Compound; Space group; Case; Functional; Result; lab value
B2 osmium monosilicide; -; ruthenium incorporated on the osmium sublattice (Ru_Os), 1 out of 16; vdW-DF2; N(E) within ~0.4 eV of E_F 0.158 states/eV per atom; -
Al5Ni2Rh2Ir; R3m, no. 160; silicon incorporated on the aluminum sublattice (Si_Al) (next to 1 Ir, 1 Ni and 6 Rh), x_Si = 20%; OFR2; N(E) within ~0.4 eV of E_F 0.357 states/eV per atom; -
SnPd6Mg5; P2/m, no. 10; -; r2SCAN meta-GGA; N(E) within ~0.4 eV of E_F 0.364 states/eV per atom; -
dicobalt boride; I4/mcm, no. 140; -; HSE06 hybrid DFT; "N(E) within ~0.4 eV of E_F 0.239 states/eV per atom; spin polarization ratio near the Fermi energy -22.88 %; maximum spin magnetic moment on a single atom 1.673 Bohr magnetons"; ordered moment 0.8 μB (tetragonal CuAl2-type, for Co)
Au8Ir; I4/mmm, no. 139; copper incorporated on the gold sublattice (Cu_Au) (next to 11 Au and 1 Ir), x_Cu = 12.5%; r²SCAN+D3(BJ)-ATM+SOC; N(E) within ~0.4 eV of E_F 0.519 states/eV per atom; -
GaMnV; I4mm, no. 107; neutral antisite vanadium on the gallium sublattice, 27-atom supercell; r2SCAN meta-GGA; N(E) within ~0.4 eV of E_F 0.676 states/eV per atom; -
SnSc3O; Pm-3m, no. 221; -; HSE06 hybrid DFT; N(E) within ~0.4 eV of E_F 0.776 states/eV per atom; -
SnAg2Sb; P21/m, no. 11; neutral hydrogen interstitial (H_i), 32-atom supercell; r2SCAN meta-GGA; N(E) within ~0.4 eV of E_F 0.342 states/eV per atom; -
Al4AgAu3La2; P-4m2, no. 115; neutral antisite gold on the aluminum sublattice (Au_Al) (site 2 of 3), 30-atom supercell; r²SCAN+SOC; N(E) within ~0.4 eV of E_F 0.527 states/eV per atom; -
InPd2Hf; P4/mmm, no. 123; -; optB88-vdW; N(E) within ~0.4 eV of E_F 0.501 states/eV per atom; -
In4CuCa; P21/m, no. 11; neutral antisite indium on the copper sublattice (In_Cu), 24-atom supercell; r2SCAN meta-GGA; N(E) within ~0.4 eV of E_F 0.316 states/eV per atom; -
MoN; P63/mmc; Na substituting for Mo (site 1 of 2), 2.78% Na; DFT-LDA; N(E) within ~0.4 eV of E_F 0.419 states/eV per atom; -
InZn15; P-6m2, no. 187; -; SG4; N(E) within ~0.4 eV of E_F 0.216 states/eV per atom; -
Co2CaSiP; I4mm, no. 107; iron incorporated on the cobalt sublattice (Fe_Co), 1 out of 10; HISS; N(E) within ~0.4 eV of E_F 0.210 states/eV per atom; -
NiRuHfSc; F-43m, no. 216; gold incorporated on the ruthenium sublattice (Au_Ru), 1 out of 8; optPBE-vdW; N(E) within ~0.4 eV of E_F 0.712 states/eV per atom; -
Be12Fe; I4/mmm; Cu substituting for Fe, 1 in 4; mTASK; N(E) within ~0.4 eV of E_F 0.140 states/eV per atom; -